## mercury palladium neptunium oxide (Hg₂PdNpO₆) (space group C2/m, #12)
r²SCAN results
cell volume per atom: 14 Å^3/atom

## cobalt platinum oxide (CoPt₃O₆) (space group Cmmm, #65)
r2SCAN+U results
cell volume per atom: 11 Å^3/atom

## ZnRe2O8 (space group P-3m1)
r2SCAN+rVV10 results
cell volume per atom: 15 Å^3/atom

## intermetallic HfAgAuZn (space group F4̄3m, #216)
r²SCAN results
cell volume per atom: 17 Å^3/atom

## ThH₂Po (space group Pmmn, #59)
r²SCAN results
cell volume per atom: 18 Å^3/atom

## nickel tin phosphide (Ni₆Sn₂P) (space group P6̄2m, #189)
r²SCAN results
cell volume per atom: 13 Å^3/atom

## Cu₂MnSnTe₂S₂ (space group C2, #5)
r²SCAN results
cell volume per atom: 24 Å^3/atom

## niobium molybdenum aluminum carbide (Nb₂Mo₄Al₃C₃) (space group C2/c, #15)
r²SCAN results
cell volume per atom: 14 Å^3/atom

## IrPdSb (space group P4/nmm)
r²SCAN results
cell volume per atom: 18 Å^3/atom

## Rb₃NpO₄(OH)₂·H₂O (space group P2₁/c, #14)
r²SCAN results
cell volume per atom: 15 Å^3/atom

## intermetallic Ca₈CuAg₂ (space group Cm, #8)
r²SCAN results
cell volume per atom: 34 Å^3/atom

## sodium thallium lanthanum fluoride (Na₂TlLaF₈) (space group Pmmm, #47)
r²SCAN results
cell volume per atom: 14 Å^3/atom

## radium plutonium tin oxide (Ra₂PuSnO₆) (space group Fm3̄m, #225)
r²SCAN results
cell volume per atom: 16 Å^3/atom

## SrCaPd2 (space group Amm2)
r²SCAN results
cell volume per atom: 25 Å^3/atom

## francium rubidium europium chloride (Fr₂RbEuCl₆) (space group R3̄m, #166)
r2SCAN+rVV10 results
cell volume per atom: 38 Å^3/atom

## sodium chromium vanadium telluride (Na₃Cr₂VTe₆) (space group C2/m, #12)
r2SCAN+rVV10 results
cell volume per atom: 26 Å^3/atom

## CoCrO4 (space group I41md)
r2SCAN+U results
cell volume per atom: 9 Å^3/atom
experiment: CoCrO4 (Cmcm): volume 11.92 Å³/atom (diffraction)

## intermetallic AgInGaSn (space group Pmm2, #25)
r²SCAN results
cell volume per atom: 22 Å^3/atom

## Tl₂CoGeO₆ (space group R3, #146)
r2SCAN+U results
cell volume per atom: 11 Å^3/atom

## CaZrSb (space group P4/nmm)
r2SCAN+rVV10 results
cell volume per atom: 26 Å^3/atom

## intermetallic HfRhPdZn (space group I4̄m2, #119)
r²SCAN results
cell volume per atom: 15 Å^3/atom

## intermetallic SrCaSn₂ (space group Pmc2₁, #26)
r²SCAN results
cell volume per atom: 33 Å^3/atom

## cobalt manganese telluride (CoMn₂Te₄) (space group C2/m, #12)
r²SCAN results
cell volume per atom: 24 Å^3/atom

## silver vanadium sulfide (AgV₄S₈) (space group Pm, #6)
r2SCAN+rVV10 results
cell volume per atom: 18 Å^3/atom

## C₂₄H₁₈Cu₂I₂N₄O₃ (space group C2, #5)
r2SCAN+rVV10 results
cell volume per atom: 10 Å^3/atom

## yttrium rhodium antimonide (Y₂Rh₃Sb) (space group P6₃/mmc, #194)
r²SCAN results
cell volume per atom: 19 Å^3/atom

## Tl2CeBr6 (space group R-3)
r2SCAN+rVV10 results
cell volume per atom: 34 Å^3/atom

## intermetallic La₂NiCu₃Ga₄ (space group P4̄m2, #115)
r²SCAN results
cell volume per atom: 18 Å^3/atom

## calcium manganese nitride (Ca₅MnN₅) (space group Pbcm, #57)
r²SCAN results
cell volume per atom: 15 Å^3/atom

## palladium(III) oxide (space group C2/m, #12)
r²SCAN results
cell volume per atom: 11 Å^3/atom

## NaZn13-type LaCo₁₃
r²SCAN results
cell volume per atom: 13 Å^3/atom
experiment: volume 12.99 Å³/atom (diffraction)

## intermetallic Ba₂Au₃AlSn₄ (space group P4̄m2, #115)
r²SCAN results
cell volume per atom: 26 Å^3/atom